Computed values

LDA predicts that Al2Se4Zn (No. 38) (compare: structure) has a computed band gap in LDA of 1.08 eV. In the lab, Al2Se4Zn (I-4) shows a band gap of 3.52 eV (13 K, optical energy gap).
LDA predicts that CaNaO4Sb (No. 10) (compare: mixture) has a computed band gap in LDA of 2.28 eV.
LDA predicts that CF2NSc3 (No. 11) (compare: mixture) has a computed band gap in LDA of 0.28 eV.
LDA gives Co2Na2O5Zn (No. 12) (compare: mixture) a computed band gap in LDA of 0.80 eV.
LDA gives K2Be5C3N8 (Pmm2) (compare: mixture) a computed band gap in LDA of 1.95 eV.
LDA gives LaPt2Si (No. 63) (compare: mixture) a computed band gap in LDA of 0.00 eV.
LDA gives BeGeSc (No. 109) (compare: elements) a computed band gap in LDA of 0.00 eV.
LDA predicts that Cs2CuS4V (No. 70) (compare: mixture) has a computed band gap in LDA of 1.23 eV.
LDA predicts that CoTiO2(OH)3 (P1) (compare: mixture) has a computed band gap in LDA of 1.06 eV.
LDA predicts that Cd2S4Sn (No. 74) (compare: mixture) has a computed band gap in LDA of 0.12 eV.
LDA gives CsInTe3 (No. 14) (compare: mixture) a computed band gap in LDA of 0.86 eV.
LDA predicts that Sr5Sm2O8 (P-3m1) (compare: mixture) (remark: 4f levels left out) has a computed band gap in LDA of 3.30 eV.